{"compound": "Cu2MgGeTe4", "space_group": "I-4", "method": "GGA-PBEsol", "ΔEf [eV/atom]": -0.2}
{"compound": "intermetallic Zr2NiPt", "space_group": "Pmc21", "method": "HSE", "electronic DOS in a window of about ±0.2 eV centered on the Fermi energy [states/eV per atom]": 0.523}
{"compound": "tantalum rhodium gold antimonide Ta12RhAuSb2", "space_group": "Pmm2", "system": "(001) in-plane biaxial strain of +1.6%, no out-of-plane cell relaxation", "method": "r²SCAN", "electronic DOS in a window of about ±0.4 eV centered on the Fermi energy [states/eV per atom]": 0.781, "strain energy [meV per atom]": 14.03, "average in-plane stress (σxx + σyy)/2 (tensile > 0) [GPa]": 7.551}
{"compound": "intermetallic Fe2Ga3", "space_group": "P-3m1", "method": "LDA", "electronic DOS in a window of about ±0.2 eV centered on the Fermi energy [states/eV per atom]": 0.889, "degree of spin polarisation around EF [%]": -58.75, "Hill shear modulus [GPa]": 63.32, "Hill Young's modulus EH [GPa]": 163.5, "elastic modulus C11 [GPa]": 214.1, "elastic modulus C12 [GPa]": 113.8}
{"compound": "CdHg2Zn3Se6", "space_group": "Pmm2", "method": "HSE", "average volume per atom [Å3/atom]": 26}
{"compound": "NaScAsH", "space_group": "P63mc", "method": "GGA-PBEsol", "hole conductivity effective mass (directional harmonic mean) [m_e]": 0.325, "Hill shear modulus [GPa]": 22.17, "Hill Young's modulus EH [GPa]": 57.00, "elastic modulus C11 [GPa]": 87.66, "elastic modulus C12 [GPa]": 51.58}
{"compound": "TiBi", "space_group": "Pm-3m", "method": "HSE", "remark": "doubtful: it includes the strain energy of another functional's geometry", "ΔEf [eV/atom]": 0.1}
{"compound": "calcium antimonide CaSb4", "space_group": "P21/c", "method": "GGA-PBEsol", "calculated minimum direct energy gap [eV]": 0.200}
{"compound": "strontium calcium nitride SrCaN4", "space_group": "C2", "system": "at p = 4 GPa", "method": "optB88-vdW", "electronic DOS in a window of about ±0.2 eV centered on the Fermi energy [states/eV per atom]": 0.430}
{"compound": "manganese gallium carbide Mn6Ga2C", "space_group": "Fm-3m", "method": "PET-OMat-S (machine-learned potential)", "average volume per atom [Å3/atom]": 11}
{"compound": "LaTeO", "space_group": "Cmce", "system": "+1.5% biaxial strain parallel to (001)", "method": "SevenNet-l3i5 (machine-learned potential)", "strain energy [meV per atom]": 3.718, "average in-plane stress (σxx + σyy)/2 (tensile > 0) [GPa]": 1.665}
{"compound": "intermetallic Ni3PdSn3", "space_group": "Cm", "method": "r²SCAN", "average volume per atom [Å3/atom]": 17}
{"compound": "AlS", "space_group": "Cmcm", "system": "on the lattice of GaS", "method": "LDA", "hole conductivity effective mass (directional harmonic mean) [m_e]": 0.529}
{"compound": "intermetallic NbIr2Al5", "space_group": "I4/mmm", "method": "LDA", "electronic DOS in a window of about ±0.2 eV centered on the Fermi energy [states/eV per atom]": 0.136}
{"compound": "SiO2", "space_group": "P21", "method": "DD-RSH-CAM", "calculated minimum direct energy gap [eV]": 10.83, "expt.": "SiO2 (P42/mnm): optical gap 8.75 eV (single crystal, 290 K, optical absorption threshold)"}
{"compound": "AgCu", "space_group": "P4/mmm", "system": "-0.75% uniaxial strain along [110]", "method": "EAM (force field)", "average volume per atom [Å3/atom]": 15}
{"compound": "intermetallic Hf4MoGa", "space_group": "P4/mcc", "method": "SevenNet-0 (machine-learned potential)", "Hill shear modulus [GPa]": 15.92, "Hill Young's modulus EH [GPa]": 45.53, "elastic modulus C11 [GPa]": 117.4, "elastic modulus C12 [GPa]": 103.6, "elastic modulus C13 [GPa]": 96.28, "elastic modulus C33 [GPa]": 154.2}
{"compound": "CdGa2S2Se2", "space_group": "P1", "method": "GGA-PBEsol", "average volume per atom [Å3/atom]": 24}
{"compound": "Mg4CrSTe4", "space_group": "I-4", "method": "GGA-PBEsol", "average volume per atom [Å3/atom]": 30}
{"compound": "intermetallic WNi4", "space_group": "I4/m", "method": "HSE", "remark": "doubtful: it includes the strain energy of another functional's geometry", "ΔEf [eV/atom]": 0.1}
{"compound": "NiAs-type AlAs", "space_group": "P63/mmc", "system": "+2% uniaxial strain along [0001]", "method": "MACE-MPA-0 (machine-learned potential)", "strain energy [meV per atom]": 2.548, "stress along the uniaxial loading direction (positive for tension) [GPa]": 2.225}
{"compound": "lithium bismuth selenide Li3BiSe4", "space_group": "I-42m", "method": "r2SCAN+D3(BJ)", "average volume per atom [Å3/atom]": 25}
{"compound": "Mg2AgGaTe3Se", "space_group": "Cm", "system": "Cm ordering, 50% unlike pairs", "method": "HSE", "energy difference ΔE with respect to the Cm arrangement having 67% dissimilar-atom pairs [meV per atom]": 19.50}
{"compound": "intermetallic ScPdGa", "space_group": "P63/mmc", "method": "SevenNet-l3i5 (machine-learned potential)", "ΔEf [eV/atom]": -0.8}